DFT (PBEsol) gives the (111) surface of L12 Fe3Ga (space group Pm-3m) (6.2 Å film) an E_vac − EF of 4.97 eV.
r2SCAN+D3(BJ) gives a 2D form of ordered BiSbSe1.5Te1.5 (space group Pm, No. 6) (1 ML) (remark: doubtful) an E_vac − E_CBM of 4.27 eV.
DFT (PBE) predicts that Pb substituting for Sc in a sheet of ScSbTe3 (1 in 4) (remark: doubtful) has a net spin magnetization integrated over the cell of 0.312 μB and a maximum spin magnetic moment on a single atom of 0.053 μB.
HSE06@PBE predicts that the (11-20) surface of ordered ZnS0.5Te0.5 (space group P3m1, No. 156) (6.1 Å thick) has an E_vac − E_CBM of 3.20 eV.
PBE0 gives manganese(II) pyrovanadate (space group C2/m, No. 12) a calculated max. energy gap near EF of 1.648 eV, a calculated energy gap between occupied and unoccupied states of 1.648 eV and a maximum spin magnetic moment on a single atom of 3.975 μB. Experimentally, it has a band gap of 1.75 eV (beta, monoclinic thortveitite-like, powder, UV-vis diffuse reflectance). Experimentally, Mn2V2O7 (alpha, triclinic, P-1) has an ordered moment of 5.19 μB (single crystal, for Mn, 4 K, single-crystal neutron diffraction refinement).
DFT (r2SCAN) predicts that Ag4Zn2Si2S7O (space group P1, No. 1) has an electron effective mass m* of 0.24 m0.
AM05 predicts that substitutional Zn on the Ni site in CuAl2-type Ta2Ni (substituted fraction x = 1/8) has a DOS within ~0.4 eV of EF of 0.915 states/eV per atom.
DFT (r2SCAN) predicts that cobalt ferrite (space group Fd-3m, No. 227) has a DOS within ~0.4 eV of EF of 0.953 states/eV per atom, a spin polarisation near the Fermi level of 11.26 % and a maximum spin magnetic moment on a single atom of 3.133 μB.
DFT (PBE) predicts that the (11-20) surface of nitrate of potash-III (11.0 Å thick) has a calculated direct band gap of 2.837 eV.
PET-OMat-S (machine-learned potential) predicts that the (100) surface of Ni3Fe (space group I4/mmm, No. 139) (5.2 Å thick) has a surface formation energy of 2.47 J/m².
DFT (PBE) predicts that the (100) surface of ordered Zr0.5Ti0.5N (space group Pmmn, No. 59) (9.3 Å thick) has a surface formation energy of 2.34 J/m².
DFT (LDA) predicts that the (101) surface of CoNiSi4 (space group P4/mmm) (12.3 Å film) has a DOS within ~0.2 eV of EF of 0.267 states/eV per atom.
PBE+D3 predicts that Sb2GaAl2As5 (space group Cm, No. 8) has a V/N of 26.2 A^3/atom.
PBE+D3(BJ) predicts that Re3MoS3Se2Te3 (space group Cm, No. 8) has a DOS within ~0.4 eV of EF of 0.385 states/eV per atom and a mixing energy relative to Mo4S3Se2Te3 and Re4S3Se2Te3 in the Cm structure of 10.35 meV per atom.
Stillinger-Weber (force field) gives ordered Cd0.2Hg0.8Te (space group R3m, No. 160) (remark: without LO-TO splitting) a highest-frequency Γ mode without LO–TO splitting of 198 1/cm. In the lab, Cd0.2Hg0.8Te (alloy, F-43m) shows a highest zone-centre phonon of 154.2 cm⁻¹ (film, 30 K, far-infrared reflectivity).
HSE06@PBE predicts that the (110) surface of tetragonal calcium dicarbide (8.1 Å thick) has a calculated band gap Eg of 2.90 eV.